{"compound": "Rh₇Zn", "space_group": "Fm-3m, No. 225", "method": "r2SCAN+SOC", "computed energy band gap [eV]": 0.00}
{"compound": "Y2Ni5Si2", "space_group": "P4/mmm", "method": "GGA-PBEsol", "N(E) within ~0.2 eV of E_F [states/eV per atom]": 0.523, "isotropic shear modulus μ (Hill approximation) [GPa]": 50.99, "Hill-averaged Young's modulus [GPa]": 136.2, "C11 [GPa]": 193.5, "C12 [GPa]": 90.39, "C13 [GPa]": 124.5}
{"compound": "MgHgTe₂", "space_group": "Amm2, No. 38", "method": "TASK", "m_e* [m0]": 0.11}
{"compound": "Na₂ScH₅", "space_group": "P4/mmm, No. 123", "method": "GGA-PBEsol", "volume per atom [Å³/atom]": 15.7}
{"compound": "Ba₃PbO₄", "space_group": "Cmmm, No. 65", "method": "r²SCAN", "volume per atom [Å³/atom]": 20.3}
{"compound": "Ti4ZnRh", "space_group": "P4/nmm", "system": "+0.75% uniaxial strain along [110]", "method": "GGA-PBEsol", "N(E) within ~0.4 eV of E_F [states/eV per atom]": 0.740, "strain energy per atom [meV/atom]": 0.288, "stress along the uniaxial loading direction (positive for tension) [GPa]": 1.150}
{"compound": "BaMgO₂", "space_group": "P4/mmm, No. 123", "method": "HSE", "volume per atom [Å³/atom]": 16.5}
{"compound": "Y₂CoIr₂Au", "space_group": "C2/m, No. 12", "method": "GGA-PBEsol", "total magnetic moment per atom [μB per atom]": 0.25}
{"compound": "CdZnO2", "space_group": "P3m1", "system": "+0.5% uniaxial strain along [1-100]", "method": "MACE-MPA-0 (machine-learned potential)", "strain energy per atom [meV/atom]": 0.094, "stress along the uniaxial loading direction (positive for tension) [GPa]": 0.405}
{"compound": "GaAl₄PSb₄", "space_group": "R3m, No. 160", "method": "sX-LDA", "computed minimum direct energy gap [eV]": 0.372}
{"compound": "Zr₃TiC₂In₂", "space_group": "P3m1, No. 156", "method": "GGA-PBEsol", "C33 [GPa]": 237.0, "C44 [GPa]": 81.95, "isotropic Poisson ratio (VRH)": 0.214, "longitudinal wave velocity of the polycrystalline aggregate [km s⁻¹]": 6.009, "transverse elastic wave velocity in the polycrystal [km s⁻¹]": 3.625, "Debye temperature derived from elastic moduli [K]": 462.9}
{"compound": "KCdInCl₆", "space_group": "P312, No. 149", "method": "HSE", "m_e* [m0]": 0.57}
{"compound": "Y₄Ir₇Ge₆", "space_group": "Im-3m, No. 229", "method": "HSE", "N(E) within ~0.4 eV of E_F [states/eV per atom]": 0.283}
{"compound": "TaOsAgO₆", "space_group": "P312, No. 149", "system": "+1% (0001) biaxial strain", "method": "HSE", "N(E) within ~0.2 eV of E_F [states/eV per atom]": 0.108, "spin polarization ratio near the Fermi energy [%]": 100, "largest on-site spin moment [μ_B]": 1.764}
{"compound": "FeRhNi₂", "space_group": "P4/mmm, No. 123", "method": "GGA-PBEsol", "formation energy per atom [eV per atom]": -0.04}
{"compound": "SrAuSn₂Ge", "space_group": "I4mm, No. 107", "method": "r²SCAN", "volume per atom [Å³/atom]": 25.5}
{"compound": "N", "space_group": "Cmcm, No. 63", "system": "at 3 gigapascals", "expt.": "N2 (Pa-3): optical gap = 8.5 eV (film, 6 K, VUV absorption)", "method": "M06-2X", "computed energy band gap [eV]": 12.21}
{"compound": "Cd2Zn4STe2Se3", "space_group": "Cm", "system": "-3% biaxial strain in the (001) plane", "method": "GGA-PBEsol", "computed energy band gap [eV]": 0.76}
{"compound": "tetragonal TlSe", "space_group": "I4/mcm, No. 140", "expt.": "band gap = 0.74 eV (298 K)", "method": "HSE", "computed energy band gap [eV]": 0.74}
{"compound": "Ti₃Ga₃Al₂", "space_group": "Pmmm, No. 47", "method": "PET-OMAD-S (machine-learned potential)", "bulk modulus B_0 [GPa]": 104}
{"compound": "PtLi7", "space_group": "Fm-3m", "method": "r²SCAN", "density [g/cc]": 3.268, "average nearest-neighbour interatomic distance [angstrom]": 2.797, "lattice parameter a [angstrom]": 7.912, "average of the 12 shortest interatomic distances from the Li site [angstrom]": 2.797}
{"compound": "Gd₂Pd₆In", "space_group": "P-3m1, No. 164", "system": "-1.5% strain applied along the [0001] axis", "method": "HSE", "computed energy band gap [eV]": 0.00}
{"compound": "Mn6Al2BC", "space_group": "R-3m", "method": "GGA-PBEsol", "total magnetic moment per atom [μB per atom]": 0.91}
{"compound": "Al4As3Sb", "space_group": "I212121", "method": "r2SCAN+rVV10", "strong-absorption onset (α = 10 μm⁻¹) [eV]": 2.837, "589 nm reflectivity [%]": 30.43, "index of refraction at 589 nm": 3.459, "k at 589 nm": 0.061, "index of refraction at 193 nm": 1.230, "k at 193 nm": 2.608}
{"compound": "CaSiSeO₆", "space_group": "P312, No. 149", "method": "GGA-PBEsol", "C33 [GPa]": 165.0, "C44 [GPa]": 53.95, "isotropic Poisson ratio (VRH)": 0.265, "longitudinal wave velocity of the polycrystalline aggregate [km s⁻¹]": 7.580, "transverse elastic wave velocity in the polycrystal [km s⁻¹]": 4.286, "Debye temperature derived from elastic moduli [K]": 637.1}
{"compound": "Y₂ZnIn", "space_group": "Fm-3m, No. 225", "method": "PET-MAD-S 1.6 (machine-learned potential)", "energy relative to the P4/mmm phase [meV/atom]": 7.78}
{"compound": "CuNbO₃", "space_group": "R-3, No. 148", "expt.": "CuNbO3 (C2/m): volume = 13.54 Å³/atom (diffraction)", "method": "GGA-PBEsol", "volume per atom [Å³/atom]": 11.1}
{"compound": "MgAu2Zn6", "space_group": "C2/m", "method": "r2SCAN+SOC", "N(E) within ~0.2 eV of E_F [states/eV per atom]": 0.259}
{"compound": "LuAl₂Ga₆", "space_group": "P6/mmm, No. 191", "method": "SevenNet-0 (machine-learned potential)", "remark": "without LO-TO splitting", "highest-frequency Γ mode without LO–TO splitting [cm⁻¹]": 175}
{"compound": "MgPt₂Si₂", "space_group": "Cmcm, No. 63", "method": "r²SCAN", "N(E) within ~0.4 eV of E_F [states/eV per atom]": 0.239}
{"compound": "Li₂CdGeS₄", "space_group": "I-42m, No. 121", "expt.": "Li2CdGeS4 (Pmn21): optical gap = 3.1 eV (diffuse-reflectance spectroscopy)", "method": "B1WC", "computed minimum direct energy gap [eV]": 3.325}
{"compound": "Ga₈P₇Sb", "space_group": "I-42m, No. 121", "system": "-1.6% (001) biaxial strain", "method": "r²SCAN", "computed minimum direct energy gap [eV]": 1.556}